Simulation summary

Within r2SCAN, the TaGa2Al(100) surface [I4/mmm] (15.2-Å-thick slab) is found to have a work function of 4.29 eV.
Within HSE06, the Ta5W4Pt(110) surface [P4/mmm] (6.9-Å-thick slab) is found to have a computed band gap of 0.00 eV.
Within LDA, Pb on the Ga site (Pb_Ga) (3-fold site) in Ba2Sr3InGa5 [P-6m2] (1 of 20 replaced) is found to have a density of states within about 0.4 eV of the Fermi level of 0.574 states/eV per atom.
Within mTASK, ordered PtSe1.5Te0.5 [C2/m] is found to have a density of states within about 0.4 eV of the Fermi level of 0.235 states/eV per atom.
Within AM05, Sb on the Bi site (Sb_Bi) in Pt5InBi [P4/mmm] (1 of 4 replaced) (remark: doubtful: it includes the strain energy of another functional's geometry) is found to have a substitution energy of -0.91 eV.
TiMo2SiC4 [P3m1] was studied in r2SCAN, where its density of states within about 0.2 eV of the Fermi level equals 0.235 states/eV per atom.
Ru substituting for Ag in chalcopyrite AgAlSe2 [I-42d] (1 in 10) was studied in HSE06, where its computed widest gap near the Fermi level equals 1.558 eV, its computed gap between filled and empty levels equals 1.558 eV, its net spin moment of the cell equals 3 μB and its largest spin moment on one atom equals 2.284 μB. Measurements on undoped AgAlSe2 (I-42d) find a band gap of 2.55 eV.
Within HSE06, the FeCoPt(110) surface [I4mm] (5.7-Å-thick slab) (remark: doubtful: the cells may be in different spin or electronic states, so their differences needn't come from the stated change) is found to have a work function of 4.78 eV.